compound, space group, system, functional, remark, result, measured
MoOCl2, C2/m, -, r2SCAN+U+rVV10, -, heat of formation -1.44 eV per atom, formation enthalpy -126 kcal/mol (298 K)
rhodium silicide, P21/c, -, r2SCANh, -, a 4.557 Å; cell parameter along the b axis 4.552 Å; c 5.546 Å; β 115.31 deg, "a = 4.589, b = 4.573, c = 5.524 Å (powder, on the paper's own axes)"
Na3Sn2ClF6, R-3c, on the r2SCAN structure, r2SCANh, -, calculated direct band gap 4.50 eV, -
tetragonal barium peroxide, I4/mmm, -, HSE, -, εs 15.8, "static permittivity 10.7 (298 K, at 2 MHz)"
LiAl(PO4)(OH), P-1, -, PBE+D3, -, ion-clamped dielectric constant 2.78, -
CoCO3, R-3c, -, B3LYP, in its own antiferromagnetic order, net magnetic moment μ 0.00 μ_B/atom, -
pyrite-type nickel diselenide, Pa-3, -, r2SCANh, -, a 6.073 Å, a = 5.96 Å (pyrite)
3C-silicon carbide, F-43m, -, r²SCAN, -, effective isotropic shear modulus μ 203 GPa; polycrystalline Young's modulus E 469 GPa; Poisson's ratio (polycrystalline average) 0.156; single-crystal elastic constant C11 414 GPa; single-crystal elastic constant C12 134 GPa; single-crystal elastic constant C13 134 GPa, "shear modulus 168.3 GPa (β, cubic), Young's modulus 414 GPa (polycrystal, chemically vapor-deposited), Poisson's ratio 0.2 (chemical vapour deposited), C11 399 GPa (3C, Brillouin spectroscopy), C12 142 GPa (β, single crystal, 298 K)"
marcasite iron ditelluride, Pnnm, -, AM05, -, a 5.162 Å; cell parameter along the b axis 6.148 Å; c 3.830 Å, "a = 5.26 Å (ε, oP6, on the paper's own axes)"
celestite (strontium sulfate), -, on the r2SCAN+D4 structure, r²SCAN, "of the electrons alone, at long wavelengths", n 1.64; birefringence 0.0118, "refractive index 1.622 (celestine), size of the birefringence 0.009 (celestite, single crystal, at 589 nm)"
rubidium iron molybdate, P-3m1, -, optB88-vdW, in its own antiferromagnetic order, net magnetic moment μ 0.00 μ_B/atom, -
perovskite potassium trifluorozincate, Pm-3m, -, revPBE, -, ion-clamped dielectric constant 2.33, "electronic permittivity 2.17 (single crystal, infrared reflectivity at room temperature)"